{"compound": "SrMn2BiO6", "space_group": "I4mm", "system": "spins ferromagnetic", "method": "HSE06", "net magnetization [Bohr magnetons per atom]": 0.70}
{"compound": "TaAl", "space_group": "Cmmm", "method": "PBE", "cell parameter a [Å]": 3.774, "unit cell dimension b [Å]": 4.218, "unit-cell parameter c [Å]": 4.230, "mass per unit volume [g cm⁻³]": 10.26, "mean nearest-neighbour distance [Å]": 2.830}
{"compound": "SnSi₂Ge₃", "space_group": "Imm2", "method": "PBE", "remark": "without LO-TO splitting", "highest optical phonon frequency at Γ [cm^-1]": 385}
{"compound": "VNb₃Se₈", "space_group": "P3m1", "system": "+3.38% shear deformation between [0001] and [11̄00]", "method": "HSE06", "highest spin moment of any atom [Bohr magnetons]": 1.246}
{"compound": "Sn₂TeSe", "space_group": "P4/mmm", "method": "rev-vdW-DF2", "bulk modulus [GPa]": 46}
{"compound": "orthorhombic tridymite (silicon dioxide)", "space_group": "C222₁", "system": "-1.2% (001) biaxial strain", "method": "PBE", "elastic strain energy [meV/atom]": 1.163, "direction-averaged in-plane stress σip (positive for tension) [GPa]": -0.808}
{"compound": "W₅Ti₂", "space_group": "Fmmm", "system": "ε = +2% along [100], all other strain components zero", "method": "PBE", "mean density of states in a window of roughly ±0.2 eV centred on EF [states/eV per atom]": 0.861}
{"compound": "Sn2TaSe3Te3", "space_group": "P3m1", "method": "optB88-vdW", "calculated bandgap [eV]": 0.00}
{"compound": "Al₂Ga₃N₅", "space_group": "I4̄m2", "system": "+0.5% uniaxial deformation along [001]", "method": "PBE", "calculated minimum direct band gap [eV]": 2.276, "experiment": "Al0.4Ga0.6N (alloy, wurtzite, P63mc): band gap 4.22 eV (film, 295 K, optical transmission)"}
{"compound": "In₄Te₂SeS", "space_group": "P3m1", "system": "+4.5% shear deformation between [0001] and [11̄00]", "method": "revPBE+D3(BJ)", "calculated bandgap [eV]": 0.16}
{"compound": "h-boron nitride", "system": "+3% (0001) biaxial strain", "method": "vdW-DF", "remark": "doubtful", "harmonic mean of the directional hole effective masses [mₑ]": 1.006}
{"compound": "zinc indate", "space_group": "Pnma", "system": "ε = +2.4% along [100], all other strain components zero", "method": "PBEsol", "me* [mₑ]": 0.21}